Computed values

rhombohedral AlBi3S6 (R3m, No. 160), constrained to the Bi3AlSe6 lattice
functional: rVV10
lowest q = 0 optical phonon frequency ν_opt (minus sign if imaginary): -85.42 cm-1

monoclinic Y6C3Se2S (C2/m, No. 12)
functional: vdW-DF3-opt1
V/N: 19.3 Å^3/atom

orthorhombic Al2ScN3 (Imm2, No. 44)
functional: DFT (r2SCAN)
hole conductivity effective mass (directional harmonic mean): 2.138 m_e

monoclinic MgS (C2/m, No. 12)
functional: rVV10
V/N: 23.9 Å^3/atom
experiment: MgS (Fm-3m): volume = 17.61 Å³/atom (diffraction)

orthorhombic Ga2Au3Cu3 (Fmmm, No. 69)
functional: DFT (r2SCAN)
remark: doubtful: the cell and its end members may not have kept one structure
ΔH_mix relative to Cu3Ga (Pm-3m) and Au3Ga (Pm-3m): -2.195 meV/atom

orthorhombic Nb2TiC2 (Immm, No. 71)
functional: optB86b-vdW
density of states within about 0.2 eV of the Fermi energy: 0.525 states/eV per atom

Mg2SiGeAs4 (I-4)
functional: DFT (r2SCAN)
hole conductivity effective mass (directional harmonic mean): 0.250 m_e

trigonal PtHf4S6Se4 (P3m1, No. 156)
functional: PET-MAD-S 1.6+D3(BJ) (machine-learned potential)
bulk elastic modulus: 37 GPa

rhombohedral ZnBe3S3Se (R3m, No. 160)
functional: DFT (r2SCAN)
computed minimum direct band gap: 3.307 eV

tetragonal ordered Sc4ZrZn0.5Hg0.5 (I4/mmm, No. 139)
functional: DFT (LDA)
remark: doubtful: it includes the strain energy of another functional's geometry
enthalpy of formation: -0.10 eV per atom

tetragonal AlZn2Sc (P4/mmm, No. 123)
functional: DFT (r2SCAN)
density of states within about 0.2 eV of the Fermi energy: 0.557 states/eV per atom
mean magnitude of the group velocity on the Fermi surface: 5.990 10⁵ m/s
direction-averaged ω_p: 6.307 eV
in-plane Drude plasma frequency: 6.056 eV
unscreened plasma frequency along c: 6.783 eV
mean ρ_0 × λ over crystal directions: 8.808 10⁻¹⁶ Ω m²

rhombohedral Ga3InBAs5 (R3m, No. 160)
functional: GFN1-xTB (tight binding)
V/N: 22.0 Å^3/atom